{"compound": "monoclinic Ba2GeSe4", "space_group": "P21/m, monoclinic", "system": "Pb at the Ge position, 1 in 4", "method": "SOGGA", "remark": "doubtful: it includes the strain energy of another functional's geometry", "energy of substitution [eV]": 1.34}
{"compound": "hexagonal TiPtAl", "space_group": "P63/mmc, hexagonal", "system": "neutral Pt vacancy, 36-atom cell", "method": "HSE06", "average DOS within approximately ±0.4 eV of the Fermi level [states/eV per atom]": 0.512}
{"compound": "monoclinic Ga2AlAs3", "space_group": "Cc, monoclinic", "system": "neutral native Al interstitial, 48-atom cell, from the pure elements", "method": "LDA", "remark": "doubtful: it includes the strain energy of another functional's geometry", "E_form [eV]": 2.30}
{"compound": "AuCu", "space_group": "Pmma", "method": "LDA", "average DOS within approximately ±0.4 eV of the Fermi level [states/eV per atom]": 0.261}
{"compound": "monoclinic VSnS4", "space_group": "P21/c, monoclinic", "system": "(001) face, 12.4 Å film", "method": "PBEsol+DMFT", "maximum PM-phase persistent d-shell moment [μB]": 2.035, "maximum instantaneous local moment of a d shell [μB]": 2.490}
{"compound": "tetragonal RaBe2P2", "space_group": "I4/mmm, tetragonal", "system": "(100) face, 9.4 Å film", "method": "HISS", "electron affinity [eV]": 3.46}
{"compound": "orthorhombic In2NAs", "space_group": "Pmc21, orthorhombic", "system": "(110) face, 6.7 Å film", "method": "PBEsol", "specific surface energy [J/m^2]": 0.54}
{"compound": "tetragonal Nb5Cu", "space_group": "P4/mmm, tetragonal", "system": "(110) face, 9.3 Å film", "method": "SG4", "average DOS within approximately ±0.2 eV of the Fermi level [states/eV per atom]": 1.107}
{"compound": "monoclinic Ca3YHf2As6", "space_group": "C2/m, monoclinic", "method": "MACE-MPA-0 (machine-learned potential)", "lowest zone-center optical phonon frequency (negative if imaginary) [cm⁻¹]": 70.87}
{"compound": "hexagonal Ru5Rh", "space_group": "P-6m2, hexagonal", "system": "(11-20) face, 6.7 Å film", "method": "HSE06", "electron work function [eV]": 4.51}
{"compound": "monoclinic At2Br", "space_group": "C2, monoclinic", "system": "two-dimensional crystal, 4 layers", "method": "rVV10", "IP [eV]": 5.96}
{"compound": "tetragonal Ca3La4", "space_group": "I4/mmm, tetragonal", "system": "(101) face, 7.4 Å film", "method": "PBEsol", "specific surface energy [J/m^2]": 0.73}
{"compound": "triclinic AuTeH", "space_group": "P-1, triclinic", "system": "I at the Te position, 1 in 12", "method": "rVV10", "energy of substitution [eV]": -0.04}
{"compound": "monoclinic Ga5P3As2", "space_group": "C2, monoclinic", "method": "HSE06@PBE", "calculated Eg [eV]": 2.09, "experimental value": "GaAs0.4P0.6 (alloy, F-43m): band gap 2.1 eV (300 K)"}
{"compound": "monoclinic UPd2S4", "space_group": "C2/c, monoclinic", "system": "neutral antisite S on the Pd sublattice, 28-atom cell", "method": "HSE06", "calculated widest gap in the density of states around EF [eV]": 0.936, "calculated E_gap (HOMO-LUMO) [eV]": 0.936, "M_tot per cell [μB]": 8, "largest local spin magnetic moment μ_spin [μB]": 1.875}
{"compound": "rhombohedral Ti2InS", "space_group": "R-3m, rhombohedral", "system": "Zr at the Ti position, 1 in 14", "method": "r2SCAN", "average DOS within approximately ±0.4 eV of the Fermi level [states/eV per atom]": 0.787}
{"compound": "monoclinic Bi3InS6", "space_group": "Cm, monoclinic", "system": "I at the S position (site 3 of 6), 1 in 18", "method": "LDA", "remark": "doubtful: it includes the strain energy of another functional's geometry", "energy of substitution [eV]": 0.25}
{"compound": "trigonal NaAg2TlSe2", "space_group": "P-3m1, trigonal", "system": "(11-20) face, 11.1 Å film", "method": "HSE06", "specific surface energy [J/m^2]": 0.29}
{"compound": "monoclinic Ag2MnCr2S6", "space_group": "C2/m, monoclinic", "system": "(110) face, 10.1 Å film", "method": "r2SCAN", "specific surface energy [J/m^2]": 0.71}
{"compound": "PtNi3Al6", "space_group": "P3m1", "system": "(11-20) surface, 4.1 Å film", "method": "SG4", "remark": "doubtful: it includes the strain energy of another functional's geometry", "specific surface energy [J/m^2]": 1.89}
{"compound": "cubic YAuAgIn", "space_group": "F-43m, cubic", "system": "(110) face, 7.3 Å film", "method": "PBEsol", "specific surface energy [J/m^2]": 1.13}
{"compound": "orthorhombic LaRhNiP2", "space_group": "Cmme, orthorhombic", "system": "Co at the Ni position, 1 in 6", "method": "r2SCAN", "lattice parameter a [angstrom]": 5.810, "unit cell dimension b [angstrom]": 5.813, "c-axis lattice parameter [angstrom]": 9.464, "average nearest-neighbor distance at the 5-coordinate dopant site [angstrom]": 2.263, "volume change per atom [%]": -0.367}
{"compound": "tetragonal YNiZnSi2", "space_group": "I-4m2, tetragonal", "method": "MACE-MPA-0 (machine-learned potential)", "second-order elastic constant C44 [GPa]": 79.39, "Poisson's ratio νH in the Hill approximation": 0.251, "longitudinal wave velocity of the polycrystalline aggregate [km/s]": 6.126, "transverse acoustic velocity vT in polycrystalline form [km/s]": 3.534, "θD from elastic constants [K]": 463.1}
{"compound": "Ru4Ni3", "system": "(100)-oriented film, about 8 Å thick ({221} on the underlying cubic axes), with Fe for the outermost Ru", "method": "PBEsol", "electron work function [eV]": 4.49}
{"compound": "rhombohedral KLa2TaO6", "space_group": "R3, rhombohedral", "system": "neutral O vacancy (4-fold site), 30-atom cell", "method": "r2SCAN", "average outward displacement of the defect's nearest neighbors [angstrom]": 0.016, "maximum host-atom displacement Δr_max [angstrom]": 0.127}
{"compound": "rhombohedral V3Mn2Al2", "space_group": "R-3m, rhombohedral", "system": "(10-11) face, 3.5 Å film", "method": "PBEsol", "specific surface energy [J/m^2]": 2.84}
{"compound": "BiSb3S3Te3", "system": "Mg at the Bi position in a sheet, 1 in 4", "method": "r2SCAN", "remark": "doubtful", "M_tot per cell [μB]": 0.950}
{"compound": "Pd3ZnIn2", "space_group": "P4/mmm", "method": "WC", "average DOS within approximately ±0.2 eV of the Fermi level [states/eV per atom]": 0.360}
{"compound": "orthorhombic Pd4Ni2Ge2Si", "space_group": "Amm2, orthorhombic", "system": "Ir at the Pd position (site 1 of 3), 1 in 16", "method": "r2SCAN", "energy of substitution [eV]": 0.58}
{"compound": "triclinic Te4O6ClF3", "space_group": "P1, triclinic", "method": "HSE06+D3", "cell volume per atom [Å³/atom]": 16.8}
{"compound": "rhombohedral AcOH", "space_group": "R-3m, rhombohedral", "system": "N at the O position, 1 in 8", "method": "PBEsol", "calculated widest gap in the density of states around EF [eV]": 2.564, "calculated E_gap (HOMO-LUMO) [eV]": 0.078}
{"compound": "hexagonal SrRu2O6", "space_group": "P63/mcm, hexagonal", "system": "(10-11) face, 4.1 Å film", "method": "PBEsol", "IP [eV]": 5.53}